Simulation summary

[HSE06 hybrid DFT] ordered Cs₀.₅Rb₀.₅HS in Pm, no. 6, -0.75% isotropic strain within the (100) plane: calculated minimum direct energy gap = 4.155 eV
[HSEsol] cubic potassium tantalate, shear strain of +1.2% between the [001] and [110] directions: calculated minimum direct energy gap = 4.147 eV, E_strain = 0.614 meV per atom, shearing stress = 1.321 GPa [measured: unstrained KTaO3 (Pm-3m): smallest direct gap 4.15 eV (295 K, spectroscopic ellipsometry)]
[TASK] pyrite-type platinum pernitride, +0.8% isotropic strain within the (001) plane: calculated minimum direct energy gap = 1.591 eV
[r2SCAN+D3(BJ)-ATM] PtAgRbF₆ in P312, no. 149: calculated minimum direct energy gap = 2.725 eV
[DD-RSH-CAM] Li₄NBr in R3̄m, no. 166: calculated minimum direct energy gap = 3.709 eV
[r2SCAN meta-GGA] CdZn₅MgSe₇ in Cm, no. 8: calculated minimum direct energy gap = 1.826 eV
[r2SCAN meta-GGA] ordered LiMg₀.₅Hg₀.₅F₃ in R3, no. 146, under uniaxial strain of +2% in the [0001] direction: calculated minimum direct energy gap = 3.686 eV
[DD-r2SCANH] ZnTiN₂ (zinc titanium nitride) in I4̄2d, no. 122, with the lattice vectors of ZnHfN₂: calculated minimum direct energy gap = 3.657 eV